According to MN15-L, Hf₂Mn₄Al₃ [P-3m1, No. 164] has a density of states within about 0.2 eV of the Fermi energy of 0.685 states/eV per atom, a spin polarization near the Fermi level of -43.03 % and a largest atomic spin magnetic moment of 3.495 Bohr magnetons.

At the r2SCAN+rVV10 level, ε-Ti₂N (+2.4% biaxial strain parallel to (110), zero out-of-plane strain) shows a density of states within about 0.2 eV of the Fermi energy of 0.486 states/eV per atom.

According to rSCAN, CrPt6Bi [P4/mmm] has a density of states within about 0.2 eV of the Fermi energy of 0.994 states/eV per atom, a spin polarization near the Fermi level of 49.76 % and a largest atomic spin magnetic moment of 3.078 Bohr magnetons.

At the OFR2 level, CoCr₂Se₄ [C2/m, No. 12] (+3% biaxial strain parallel to (001), zero out-of-plane strain) shows a density of states within about 0.2 eV of the Fermi energy of 0.377 states/eV per atom, a spin polarization near the Fermi level of 72.76 % and a largest atomic spin magnetic moment of 3.057 Bohr magnetons.

According to DFT (r2SCAN), LaSrZn2Sn2 [P-3m1] has a density of states within about 0.2 eV of the Fermi energy of 0.360 states/eV per atom.

According to hybrid DFT (HSE06), Ti₃FeTe₆ [R-3, No. 148] has a density of states within about 0.2 eV of the Fermi energy of 0.488 states/eV per atom.

At the DFT (PBEsol) level, ordered Mg₀.₈₇₅Zn₀.₁₂₅ [P-6m2, No. 187] (-0.5% strain applied along the [1-100] axis) (remark: doubtful) shows a density of states within about 0.2 eV of the Fermi energy of 0.331 states/eV per atom.

At the WC level, Au₇Si [Fm-3m, No. 225] shows a density of states within about 0.2 eV of the Fermi energy of 0.295 states/eV per atom.

According to BEEF-vdW, WIr₂ [C2/m, No. 12] has a density of states within about 0.2 eV of the Fermi energy of 0.882 states/eV per atom.

At the hybrid DFT (HSE06) level, MgPtGa [P63/mmc] shows a density of states within about 0.2 eV of the Fermi energy of 0.250 states/eV per atom.

According to DFT (PBEsol), Ca₆Bi₂O [Fm-3m, No. 225] has a density of states within about 0.2 eV of the Fermi energy of 0.781 states/eV per atom, a VRH shear modulus G of 19.64 GPa, a Hill Young's modulus E_H of 50.05 GPa, an elastic constant C11 of 52.48 GPa, an elastic constant C12 of 29.10 GPa and an elastic constant C44 of 27.81 GPa.

According to DFT (PBEsol), CrRh2Te4 [C2/m] (-3% biaxial strain in the (100) plane, other dimensions held) has a density of states within about 0.2 eV of the Fermi energy of 0.650 states/eV per atom, a spin polarization near the Fermi level of 5.51 %, a largest atomic spin magnetic moment of 2.191 Bohr magnetons, a strain energy of 20.76 meV/atom and a direction-averaged in-plane stress σ_ip (positive for tension) of -5.375 GPa.

At the hybrid DFT (HSE06) level, Ta2Pd3Pt3 [Pmmm] shows a density of states within about 0.2 eV of the Fermi energy of 0.243 states/eV per atom.

At the DFT (PBEsol) level, RuCu₃Ti₅ [I-4m2, No. 119] shows a density of states within about 0.2 eV of the Fermi energy of 1.358 states/eV per atom.

At the DFT (PBEsol) level, Eu₂Au₄GaGe₃ [P-4m2, No. 115] shows a density of states within about 0.2 eV of the Fermi energy of 1.241 states/eV per atom, a spin polarization near the Fermi level of 67.29 % and a largest atomic spin magnetic moment of 6.498 Bohr magnetons.

At the DFT (r2SCAN) level, Ag₄Co [Ibam, No. 72] (+0.75% strain applied along the [100] axis) shows a density of states within about 0.2 eV of the Fermi energy of 0.418 states/eV per atom, a spin polarization near the Fermi level of -36.27 %, a largest atomic spin magnetic moment of 1.995 Bohr magnetons, a strain energy of 0.114 meV/atom and a stress along the uniaxial loading direction (positive for tension) of 0.294 GPa.

At the SOGGA level, NbV₂Si₆ [C222, No. 21] (lattice parameters set to NbV₂Ge₆ values) shows a density of states within about 0.2 eV of the Fermi energy of 0.537 states/eV per atom.

At the PBEsol+SOC level, V2TeSe6 [P-31m] shows a density of states within about 0.2 eV of the Fermi energy of 0.983 states/eV per atom, a largest atomic spin magnetic moment of 1.303 Bohr magnetons and a maximum absolute m_orb over all atomic sites of 0.066 Bohr magnetons.

At the DFT (r2SCAN) level, ordered Nb₃Al₀.₅In₀.₅ [Pm-3, No. 200] shows a density of states within about 0.2 eV of the Fermi energy of 1.311 states/eV per atom.

According to DFT (r2SCAN), gamma-TiCu [P4/nmm] (+0.75% shear strain between [110] and [001]) has a density of states within about 0.2 eV of the Fermi energy of 0.582 states/eV per atom, an average v_F of 3.871 10⁵ m/s, a strain energy of 0.209 meV/atom and a shearing stress of 0.650 GPa.

At the DFT (r2SCAN) level, Sr₂VGeO₆ [Fm-3m, No. 225] (under +1.5% shear between [001] and [110]) shows a density of states within about 0.2 eV of the Fermi energy of 0.440 states/eV per atom, a spin polarization near the Fermi level of 100 % and a largest atomic spin magnetic moment of 1.054 Bohr magnetons.

At the DFT (r2SCAN) level, Ba2ZnAl [Imm2] (-2.25% biaxial strain in the (100) plane, other dimensions held) (remark: doubtful: the k-mesh, or the interpolation on it, may be too coarse) shows a density of states within about 0.2 eV of the Fermi energy of 0.750 states/eV per atom, an average v_F of 3.805 10⁵ m/s and a strain energy of 7.665 meV/atom.

At the DFT (r2SCAN) level, LaPt₄Si [Cmmm, No. 65] (lattice parameters set to LaNi₄Si values) shows a density of states within about 0.2 eV of the Fermi energy of 0.393 states/eV per atom.

According to DFT (PBEsol), rock-salt YTe [Fm-3m, No. 225] has a density of states within about 0.2 eV of the Fermi energy of 0.569 states/eV per atom, an average v_F of 7.877 10⁵ m/s, a VRH shear modulus G of 25.06 GPa, a Hill Young's modulus E_H of 67.05 GPa, an elastic constant C11 of 178.3 GPa and an elastic constant C12 of 14.24 GPa.

According to DFT (PBEsol), MgCd2Sn2O5 [Cm] (on the lattice of MgCd2Zn2O5) has a density of states within about 0.2 eV of the Fermi energy of 0.109 states/eV per atom.

At the PBEsol+U+SOC level, UPdAs₂ [P4/nmm, No. 129] shows a density of states within about 0.2 eV of the Fermi energy of 1.270 states/eV per atom, a largest atomic spin magnetic moment of 1.002 Bohr magnetons and a maximum absolute m_orb over all atomic sites of 1.721 Bohr magnetons. In experiments on it, the ordered moment is 1.69 μB (for U, 8.7 K, neutron diffraction).

At the hybrid DFT (HSE06) level, W₂Co₃PtNi₂ [Pmm2, No. 25] (lattice parameters set to Fe₂Co₃PtNi₂ values) shows a density of states within about 0.2 eV of the Fermi energy of 0.656 states/eV per atom.

According to DFT (PBEsol), LaLuN2 [P4/mmm] (remark: doubtful: the average over energy may be far from the value at the Fermi level itself, and can even change the other way) has a density of states within about 0.2 eV of the Fermi energy of 0.140 states/eV per atom.

According to DFT (r2SCAN), Zr₂TiWN₄ [C2/m, No. 12] ((100)-plane biaxial strain: -1.5%) has a density of states within about 0.2 eV of the Fermi energy of 0.295 states/eV per atom, a strain energy of 7.656 meV/atom and a direction-averaged in-plane stress σ_ip (positive for tension) of -7.209 GPa.

At the WC level, TiFe4Ir [F-43m] (spins parallel) shows a density of states within about 0.2 eV of the Fermi energy of 1.243 states/eV per atom, a spin polarization near the Fermi level of -5.80 % and a largest atomic spin magnetic moment of 1.627 Bohr magnetons.

According to DFT-LDA, NbRu₃ [I4/mmm, No. 139] has a density of states within about 0.2 eV of the Fermi energy of 1.077 states/eV per atom and an average v_F of 4.353 10⁵ m/s.

According to SOGGA, GeSeTe [Immm, No. 71] (external pressure of 3 GPa) has a density of states within about 0.2 eV of the Fermi energy of 0.271 states/eV per atom.